Computed values

When tetragonal Be$_2$BPN$_4$ (space group I-42m, No. 121) is calculated with HSE06, the calculated least direct gap is 4.84 eV, the density is 3.39 g/cm³ and the energy above competing phases is 71 meV/atom.
When cubic BZO (space group Pm-3m, No. 221) is calculated with HSE06, the calculated least direct gap is 4.99 eV, the density is 6.23 g/cm³ and the energy above competing phases is -48 meV/atom. Experimentally, it has a smallest direct gap of 4.89 eV (cubic perovskite, UV-visible transmittance) and a density of 6.26 g/cm³ (cubic, theoretical density).
When Zn2AsN3 (space group Cmc21) is calculated with HSE06, the calculated least direct gap is 3.18 eV, the density is 5.95 g/cm³ and the energy above competing phases is 82 meV/atom.
When tetragonal LaLuTi$_2$O$_5$S$_2$ (space group I4mm, No. 107) is calculated with HSE06, the calculated least direct gap is 1.85 eV and the calculated band gap with spin-orbit coupling is 1.76 eV.